Calculated properties

Q: What does LAK give for α-cristobalite GeO2(0 0 1) surface (d_slab = 9.1 Å)?
A: The theoretical bandgap energy is 2.60 eV.
Experiment gives bulk GeO2 (rutile, P42/mnm) a band gap of 4.68 eV (10 K, optical absorption).